First-principles data

Compound, Space group, Functional, Enthalpy of formation [eV atom⁻¹], experiment
NiAs-type SnPt, "P6₃/mmc, No. 194", r2SCAN, -0.61, "formation enthalpy -117.2 kJ/mol (298 K, direct calorimetry)"